[r²SCAN] MgTiCo6C2 (magnesium titanium cobalt carbide) [P4/mmm, tetragonal], uniaxial [100] strain of +2%, laterally clamped (remark: doubtful: the average over energy may be far from the value at the Fermi level itself, and can even change the other way): N(E) within ~0.2 eV of E_F = 0.451 states/eV per atom
[PBE] Cu3NbSe3S [R3m, rhombohedral], biaxially strained by +1% in the (11-20) plane: volume per atom = 23.2 Å³ per atom
[SevenNet-l3i5 (machine-learned potential)] intermetallic Zr2V2WRe [C2/m, monoclinic]: E_form = -0.24 eV per atom
[PBE] cubic PbZrO3 [Pm-3m]: volume per atom = 14.6 Å³ per atom; vs experimental value: PbZrO3 (Pbam): volume = 14.27 Å³/atom (100 K, diffraction)